At the optB88-vdW level, KAgF4 (I4/mcm, no. 140) shows an average volume per atom of 16.5 A^3/atom. In experiments on it, the volume is 16.17 Å³/atom (diffraction).
At the PBE level, ordered Sc0.5Al0.5N (P3m1, no. 156) ((0001) plane strained biaxially by -1.5%) shows an average volume per atom of 12.4 A^3/atom.